DFT results

According to r²SCAN+rVV10, tetragonal Be4KP3 (P4/mmm, No. 123) has a density of 2.25 g/cm^3, an energy relative to competing phases of -58 meV/atom and a cohesive energy (E_coh) of 3.86 eV per atom.
According to r²SCAN+rVV10, tetragonal Th3Bi2La2O12 (I4/mmm, No. 139) (spin-restricted) has a density of 8.78 g/cm^3 and a cohesive energy (E_coh) of 6.86 eV per atom.
According to DFT (r2SCAN), orthorhombic CaLiF3 (Cmcm, No. 63) has a density of 3.18 g/cm^3, an energy relative to competing phases of 69 meV/atom and a cohesive energy (E_coh) of 5.01 eV per atom.
According to DFT (r2SCAN), tetragonal Sm2SbN (P4/nmm, No. 129) has a density of 7.42 g/cm^3, an energy relative to competing phases of 35 meV/atom and a DOS(EF) of 0.10 per eV per atom.
At the DFT (r2SCAN) level, rhombohedral HfFe3N4 (R3m, No. 160) shows a cell volume per atom of 11.4 Å^3/atom.
According to DFT (r2SCAN), rhombohedral GaSr2SbO6 (R-3, No. 148) has a density of 6.30 g/cm^3, an energy relative to competing phases of -13 meV/atom and a cohesive energy (E_coh) of 5.07 eV per atom. When GaSr2SbO6 (tetragonal, I4/m) is measured, the density is 6.22 g/cm³.
According to DFT (r2SCAN), tetragonal Ca2K3H7 (I4/mmm, No. 139) has a high-frequency dielectric constant ε∞ (r2SCAN) of 2.78.
At the HSE06, on PBEsol's cells level, cubic RhLiRb2Br6 (Fm-3m, No. 225) shows a pressure coefficient of the HSE06 band gap of -28.0 meV per GPa.
According to DFT (r2SCAN), ScCoIn2 (Cmcm) has a density of 7.25 g/cm^3, an energy relative to competing phases of 87 meV/atom, a cohesive energy (E_coh) of 3.65 eV per atom and a DOS(EF) of 0.34 per eV per atom.
At the r²SCAN+U level, monoclinic TaMn2LaO6 (P21, No. 4) shows a net spin moment of 0.00 μB/atom.
According to DFT (r2SCAN), monoclinic VMn2PN4 (P21, No. 4) has a density of 4.67 g/cm^3, an energy relative to competing phases of 136 meV/atom and a cohesive energy (E_coh) of 4.92 eV per atom.
At the r²SCAN+U level, NaMnCl4 (P21/c) shows a ΔHf of -1.52 eV per atom.
At the r²SCAN+U level, monoclinic TiCr2O5 (Cc, No. 9) shows a ΔHf of -2.70 eV per atom.
At the r²SCAN+rVV10 level, ZrTaTe (P4/nmm) (no spin) shows a density of 9.54 g/cm^3, a cohesive energy (E_coh) of 6.17 eV per atom and a DOS(EF) of 0.68 per eV per atom.
At the DFT (PBE) level, hexagonal PdCs2 (P63/mmc, No. 194) shows a density of 4.65 g/cm^3 and a cohesive energy (E_coh) of 1.62 eV per atom.
According to r²SCAN+U, orthorhombic Na2GeO3 (Cmc21, No. 36) has a ΔHf of -2.02 eV per atom.
At the r²SCAN+U level, rhombohedral Fe2Co3LiO8 (R-3m, No. 166) shows a cell volume per atom of 9.4 Å^3/atom.
At the hybrid DFT (HSE06) level, CaFeOS (P63mc) shows a calculated VBM–CBM gap of 2.56 eV. Measurements on it find a band gap of 1.43 eV (polar hexagonal layered, CaZnOS type, powder, diffuse reflectance UV-visible spectroscopy).
According to DFT (PBE), rhombohedral Lu4Ba3O9 (R3, No. 146) has a calculated direct band gap of 3.45 eV. In the lab, it shows a band gap of 5.64 eV (powder, diffuse reflectance).
At the DFT (r2SCAN) level, tetragonal CuNaO (I4/mmm, No. 139) shows a density of 3.81 g/cm^3, an energy relative to competing phases of -50 meV/atom and a cohesive energy (E_coh) of 3.71 eV per atom.
According to r²SCAN+rVV10, rhombohedral Ba2AsF (R-3m, No. 166) has a cell volume per atom of 29.1 Å^3/atom.
According to DFT (r2SCAN), EuSi(PO4)2 (C2/m) has a cell volume per atom of 11.7 Å^3/atom.
According to r²SCAN+rVV10, orthorhombic Rb4CsBr5 (Cmcm, No. 63) has a calculated direct band gap of 4.58 eV.
According to DFT (r2SCAN), tetragonal TaLaKRbO5 (P4/nmm, No. 129) has a ΔHf of -2.90 eV per atom.